1. Y₃InS (#63): DFT (PBEsol) D(E) averaged from about 0.4 eV below to about 0.4 eV above E_F 0.743 states/eV per atom
2. B3Si (Imma), Cu substituting for B (site 1 of 4), 1 in 48: HSE06 hybrid DFT theoretical widest band gap in the vicinity of the Fermi level 0.883 eV, theoretical occupied-unoccupied gap 0.883 eV; vs expt.: undoped B3Si (Imma): band gap 2.0 eV (diffuse reflectance)
3. MnPd4Al5 (P4/mmm), (101) surface, 11.8 Å film: PBEsol+DMFT largest long-lived d-shell local moment in the paramagnetic state 2.889 Bohr magnetons, maximum equal-time d-shell moment 3.175 Bohr magnetons
4. Pt₂AgS₃ (#164): PET-OMat-S+D3(BJ) (machine-learned potential) formation energy per atom -0.39 eV per atom
5. Fe₃Co₃Ni₄ (#156): HSE06 hybrid DFT formation energy per atom -0.02 eV per atom
6. SrLa₂, (110) film, around 8 angstroms thick, outermost strontium swapped out for barium: DFT (PBEsol) theoretical band gap E_g 0.00 eV
7. Ge₂Si₅C (#82): LAK formation energy per atom 0.14 eV per atom
8. Hf₂Ge (#140), cadmium on the germanium site (Cd_{Ge}), 1 of 8 replaced: HSEsol D(E) averaged from about 0.4 eV below to about 0.4 eV above E_F 0.412 states/eV per atom
9. kesterite-type Cu₂ZnGeTe₄, manganese on the zinc site (Mn_{Zn}), 1 of 4 replaced: r²SCAN+rVV10 substitution energy E_sub 0.04 eV
10. SrIr₂Ge₂ (#139): HSE06 hybrid DFT D(E) averaged from about 0.4 eV below to about 0.4 eV above E_F 0.216 states/eV per atom
11. chalcopyrite CuGaTe₂, neutral native gallium interstitial (Gaᵢ), 32-atom host supercell, chemical potentials taken from the elemental phases: PBEsol+D3(BJ) (remark: doubtful: it includes the strain energy of another functional's geometry) E_form 1.19 eV
12. MgCuSnS₄ (#74), neutral sulfur vacancy defect (Vac_{S}) (next to 1 Cu, 2 Mg and 1 Sn), 28-atom supercell: DFT (PBEsol) D(E) averaged from about 0.4 eV below to about 0.4 eV above E_F 0.502 states/eV per atom
13. Sr₂SnO₂S₂ (#12), (010) slab, 7.6 Å thick layer: HSE06 hybrid DFT theoretical band gap E_g 3.12 eV
14. Rb₂H₂Te (#15), (010) slab, 5.9 Å thick layer: DFT-LDA ionization potential 3.53 eV
15. RuPtNi₂Al₄ (#99), (110) slab, 8.5 Å thick layer: r2SCAN meta-GGA WF 4.87 eV
16. V₃Se₄ (#12), (010) slab, 8.3 Å thick layer: HSEsol (remark: not the ground state) D(E) averaged from about 0.2 eV below to about 0.2 eV above E_F 0.100 states/eV per atom, degree of spin polarisation around E_F -14.76 %, largest local magnetic moment (spin contribution) 2.282 Bohr magnetons
17. Hf₃ZrAu₄In₂ (#38): DFT (PBEsol) B_0 146 GPa
18. Cu3AgSb4S8 (Pm): r2SCAN meta-GGA average volume per atom 21.6 Å³ per atom
19. Ca2NH (Fd-3m): vdW-DF3-opt2 formation energy per atom -0.98 eV per atom
20. Nb₁₁W (#71), (001) slab, 9.8 Å thick layer: HSE06 hybrid DFT theoretical band gap E_g 0.00 eV
21. M-YTaO4 (C2/c), Sn substituting for Y, 1 in 4: DFT (PBEsol) theoretical widest band gap in the vicinity of the Fermi level 1.929 eV, theoretical occupied-unoccupied gap 0.000 eV; vs expt.: undoped YTaO4 (C2/c): optical gap 5.0 eV (single crystal, absorption edge from Tauc plots of polarized transmittance)
22. CuClI (#2), (100) slab, 8.1 Å thick layer: r2SCAN meta-GGA surface energy γ 0.27 J/m2
23. ZrPtZn₂ (#216), (110) slab, 6.7 Å thick layer: HSE06 hybrid DFT WF 4.05 eV
24. AuAg₆In₂ (#12): SOGGA D(E) averaged from about 0.4 eV below to about 0.4 eV above E_F 0.274 states/eV per atom